Within CHGNet 0.3.0 (machine-learned potential), B1 AlN is found to have a longitudinal sound speed in the polycrystalline material of 9.899 km s⁻¹, a polycrystalline transverse sound velocity of 5.789 km s⁻¹ and an elastic-constant Debye temperature T_D of 940.4 K. As measured, AlN (P63mc) has a longitudinal speed of sound of 10.79 km/s (ceramic, average over several tests, plate impact tests). As measured, AlN (wurtzite, P63mc) has a transverse speed of sound of 6333 m/s and a Debye temperature of 1150 K.

L12 FeCu3 was studied in MACE-MPA-0 (machine-learned potential) (remark: not the ground state), where its longitudinal sound speed in the polycrystalline material equals 4.872 km s⁻¹, its polycrystalline transverse sound velocity equals 2.422 km s⁻¹ and its elastic-constant Debye temperature T_D equals 351.4 K.

Within PET-OMat-S (machine-learned potential), cubic Ir3RhAl4 (Im-3m, cubic) is found to have a longitudinal sound speed in the polycrystalline material of 5.423 km s⁻¹, a polycrystalline transverse sound velocity of 2.894 km s⁻¹ and an elastic-constant Debye temperature T_D of 402.8 K.

Within AM05, antifluorite Mg2Pb (with the lattice vectors of Mg2Sn) is found to have a longitudinal sound speed in the polycrystalline material of 3.898 km s⁻¹, a polycrystalline transverse sound velocity of 2.202 km s⁻¹ and an elastic-constant Debye temperature T_D of 246.5 K. When unstrained Mg2Pb (Fm-3m) is measured, the Debye temperature is 274 K.

cubic Co3Fe (Pm-3m, cubic) was studied in EAM (force field), where its longitudinal sound speed in the polycrystalline material equals 5.158 km s⁻¹, its polycrystalline transverse sound velocity equals 2.425 km s⁻¹ and its elastic-constant Debye temperature T_D equals 362.5 K.

Within SevenNet-l3i5 (machine-learned potential), CoNi3Cu8 (Pm-3m) is found to have a longitudinal sound speed in the polycrystalline material of 4.122 km s⁻¹, a polycrystalline transverse sound velocity of 0.511 km s⁻¹ and an elastic-constant Debye temperature T_D of 72.87 K.

rock-salt SnSb (Fm-3m, cubic) was studied in PET-MAD-S 1.6 (machine-learned potential), where its longitudinal sound speed in the polycrystalline material equals 3.807 km s⁻¹, its polycrystalline transverse sound velocity equals 2.168 km s⁻¹ and its elastic-constant Debye temperature T_D equals 234.3 K. Experiment gives SnSb (rhombohedral, incommensurately modulated superlattice, R-3m) a Debye temperature of 208 K (calorimetric, specific heat).

Within MACE-MPA-0 (machine-learned potential), cubic ordered Zn0.25Cd0.75S (P-43m, cubic) is found to have a longitudinal sound speed in the polycrystalline material of 4.167 km s⁻¹, a polycrystalline transverse sound velocity of 1.990 km s⁻¹ and an elastic-constant Debye temperature T_D of 229.1 K.

Within GGA-PBEsol, orthorhombic Al3P2As (Imm2, orthorhombic) is found to have a longitudinal sound speed in the polycrystalline material of 7.019 km s⁻¹, a polycrystalline transverse sound velocity of 3.918 km s⁻¹ and an elastic-constant Debye temperature T_D of 469.1 K.

Within GGA-PBE, In2Ga3P5 (C2) is found to have a longitudinal sound speed in the polycrystalline material of 5.383 km s⁻¹, a polycrystalline transverse sound velocity of 3.114 km s⁻¹ and an elastic-constant Debye temperature T_D of 362.2 K.

Ti (Fm-3m) was studied in EAM (force field), where its longitudinal sound speed in the polycrystalline material equals 6.132 km s⁻¹, its polycrystalline transverse sound velocity equals 3.233 km s⁻¹ and its elastic-constant Debye temperature T_D equals 411.8 K. In the lab, Ti (P63/mmc) shows a longitudinal speed of sound of 6.1 km/s (298 K) and a Debye temperature of 420 K (compiled low-temperature limit). In the lab, Ti (phase not stated) shows a transverse speed of sound of 3125 m/s (polycrystal, 293 K, isotropic, unbounded solid).

Within LDA, CsCdBr3 (Pm-3m) (on the lattice of CsPbBr3) is found to have a longitudinal sound speed in the polycrystalline material of 2.355 km s⁻¹, a polycrystalline transverse sound velocity of 1.422 km s⁻¹ and an elastic-constant Debye temperature T_D of 139.0 K.

cubic TiMoCo4 (F-43m, cubic) was studied in PET-OMat-S (machine-learned potential), where its longitudinal sound speed in the polycrystalline material equals 6.240 km s⁻¹, its polycrystalline transverse sound velocity equals 3.508 km s⁻¹ and its elastic-constant Debye temperature T_D equals 506.7 K.

Ge3As4 (P-43m) was studied in revTPSS, where its longitudinal sound speed in the polycrystalline material equals 4.189 km s⁻¹, its polycrystalline transverse sound velocity equals 2.383 km s⁻¹ and its elastic-constant Debye temperature T_D equals 276.6 K.

Within LDA, c-BP is found to have a longitudinal sound speed in the polycrystalline material of 11.45 km s⁻¹, a polycrystalline transverse sound velocity of 7.426 km s⁻¹ and an elastic-constant Debye temperature T_D of 1080 K. When BP (F-43m) is measured, the Debye temperature is 985 K.

Within MACE-MPA-0 (machine-learned potential), cubic Mg3CuO4 (Pm-3m, cubic) (with the lattice vectors of Mg3CdO4) is found to have a longitudinal sound speed in the polycrystalline material of 6.473 km s⁻¹, a polycrystalline transverse sound velocity of 3.812 km s⁻¹ and an elastic-constant Debye temperature T_D of 566.3 K.

cubic TiH2 (Fm-3m, cubic) (with the lattice vectors of ZrH2) was studied in PET-OMat-S (machine-learned potential), where its longitudinal sound speed in the polycrystalline material equals 4.923 km s⁻¹, its polycrystalline transverse sound velocity equals 2.517 km s⁻¹ and its elastic-constant Debye temperature T_D equals 399.8 K.

Within PET-OMat-S (machine-learned potential), cubic Rb2WCl6 (Fm-3m, cubic) is found to have a longitudinal sound speed in the polycrystalline material of 2.303 km s⁻¹, a polycrystalline transverse sound velocity of 1.203 km s⁻¹ and an elastic-constant Debye temperature T_D of 128.8 K.

Ag was studied in GFN1-xTB (tight binding), where its longitudinal sound speed in the polycrystalline material equals 3.863 km s⁻¹, its polycrystalline transverse sound velocity equals 1.493 km s⁻¹ and its elastic-constant Debye temperature T_D equals 189.2 K. Measurements on Ag (Fm-3m) find a longitudinal speed of sound of 3600 m/s (typical value), a transverse speed of sound of 1.66 km/s (polycrystal) and a Debye temperature of 225 K (fcc).

Within SevenNet-l3i5 (machine-learned potential), L12 Pd3Fe (Pm-3m) is found to have a longitudinal sound speed in the polycrystalline material of 5.161 km s⁻¹, a polycrystalline transverse sound velocity of 2.584 km s⁻¹ and an elastic-constant Debye temperature T_D of 351.5 K.

cubic Al3RhN (Pm-3m, cubic) (with the lattice vectors of Fe3RhN) was studied in PET-OMat-S (machine-learned potential), where its longitudinal sound speed in the polycrystalline material equals 7.564 km s⁻¹, its polycrystalline transverse sound velocity equals 3.419 km s⁻¹ and its elastic-constant Debye temperature T_D equals 512.2 K.

Within PW91, beta-HgS (F-43m) is found to have a longitudinal sound speed in the polycrystalline material of 3.161 km s⁻¹, a polycrystalline transverse sound velocity of 1.470 km s⁻¹ and an elastic-constant Debye temperature T_D of 164.1 K. As measured, HgS (cinnabar, P3121) has a longitudinal speed of sound of 2.4 km/s and a transverse speed of sound of 1.27 km/s. As measured, HgS (phase not stated) has a Debye temperature of 152 K (calorimetric, extrapolated to 0 K).

Within MACE-MPA-0 (machine-learned potential), cubic Li3Pb (Fm-3m, cubic) (with the lattice vectors of Li3Ga) is found to have a longitudinal sound speed in the polycrystalline material of 3.269 km s⁻¹, a polycrystalline transverse sound velocity of 1.851 km s⁻¹ and an elastic-constant Debye temperature T_D of 241.9 K.

Within r²SCAN+rVV10, rock-salt GeSe (Fm-3m, cubic) is found to have a longitudinal sound speed in the polycrystalline material of 4.793 km s⁻¹, a polycrystalline transverse sound velocity of 2.935 km s⁻¹ and an elastic-constant Debye temperature T_D of 344.6 K.

rock-salt SrTe (Fm-3m, cubic) was studied in SevenNet-l3i5+D3(BJ) (machine-learned potential), where its longitudinal sound speed in the polycrystalline material equals 3.471 km s⁻¹, its polycrystalline transverse sound velocity equals 1.826 km s⁻¹ and its elastic-constant Debye temperature T_D equals 183.6 K.

B1 InN was studied in GGA-PBE, where its longitudinal sound speed in the polycrystalline material equals 5.912 km s⁻¹, its polycrystalline transverse sound velocity equals 3.397 km s⁻¹ and its elastic-constant Debye temperature T_D equals 478.1 K. Measurements on InN (wurtzite, P63mc) find a Debye temperature of 660 K (calorimetric, calorimetry).

cubic ordered Mg0.75Hg0.25 (Pm-3m, cubic) (with the lattice vectors of Mg3In) was studied in PET-OMat-S (machine-learned potential), where its longitudinal sound speed in the polycrystalline material equals 2.898 km s⁻¹, its polycrystalline transverse sound velocity equals 1.416 km s⁻¹ and its elastic-constant Debye temperature T_D equals 167.5 K.

Within GGA-PBE, AuCu3-type ScIn3 (Pm-3m, cubic) is found to have a longitudinal sound speed in the polycrystalline material of 3.500 km s⁻¹, a polycrystalline transverse sound velocity of 1.766 km s⁻¹ and an elastic-constant Debye temperature T_D of 206.2 K.

Within MACE-MPA-0 (machine-learned potential), cubic Cd2Bi2O7 (Fd-3m, cubic) is found to have a longitudinal sound speed in the polycrystalline material of 4.698 km s⁻¹, a polycrystalline transverse sound velocity of 2.592 km s⁻¹ and an elastic-constant Debye temperature T_D of 352.4 K.

Within MACE-MPA-0 (machine-learned potential), body-centered cubic Ta (external pressure of 2 GPa) is found to have a longitudinal sound speed in the polycrystalline material of 4.014 km s⁻¹, a polycrystalline transverse sound velocity of 1.492 km s⁻¹ and an elastic-constant Debye temperature T_D of 192.0 K. In experiments on Ta (Im-3m) at ambient pressure, the longitudinal speed of sound is 4.19 km/s (polycrystal, ambient reference value in a shock-compression study), the transverse speed of sound is 2036 m/s (293 K) and the Debye temperature is 240 K (compiled low-temperature limit).

Within GGA-PBEsol, GaSb (F-43m) (on the lattice of InSb) is found to have a longitudinal sound speed in the polycrystalline material of 3.181 km s⁻¹, a polycrystalline transverse sound velocity of 2.190 km s⁻¹ and an elastic-constant Debye temperature T_D of 215.6 K. Experiment gives unstrained GaSb (zincblende, F-43m) a Debye temperature of 266 K (300 K).

Within PET-OMat-S (machine-learned potential), cubic Co3RhAl4 (Im-3m, cubic) (with the lattice vectors of Ru3RhAl4) is found to have a longitudinal sound speed in the polycrystalline material of 5.705 km s⁻¹, a polycrystalline transverse sound velocity of 3.201 km s⁻¹ and an elastic-constant Debye temperature T_D of 445.1 K.